Simulation summary

Crystal; Space group; System; Functional; Remark; Result; expt.
Na₂O₄U; Pbam; -; LDA; -; volume 13.1 Å^3/atom; Na2O4U (Pccn): volume = 14.49 Å³/atom (diffraction)
Ag₅Cu; Cmmm; (001) plane strained biaxially by -3%; LDA; doubtful: the k-mesh, or the interpolation on it, may be too coarse; density of states within about 0.2 eV of the Fermi energy 0.268 states/eV per atom; -
In2Ga4AlSb7; R3m; +3% biaxial strain in the (11-20) plane; r²SCAN; -; computed E_gap 0.00 eV; -
CrO₂V; R3̄m; in the unit cell of VMoO₂; r²SCAN; -; "density of states within about 0.2 eV of the Fermi energy 0.575 states/eV per atom; mean magnitude of the group velocity on the Fermi surface 3.894 10⁵ m/s; spin polarisation near the Fermi level 35.03 %; maximum local spin moment 3.186 Bohr magnetons"; -
F₆IrNa₂; P3̄1m; -; mBEEF; -; maximum local spin moment 0.768 Bohr magnetons; -
CoNi5; P2/m; -; SOGGA11; -; volume 11.7 Å^3/atom; -
PbS; Pm3̄m; -; LDA; -; "density of states within about 0.2 eV of the Fermi energy 0.380 states/eV per atom; mean magnitude of the group velocity on the Fermi surface 5.198 10⁵ m/s"; -
As₅Ga₅In₂Sb₂; R3m; -; optPBE-vdW; -; volume 27.6 Å^3/atom; -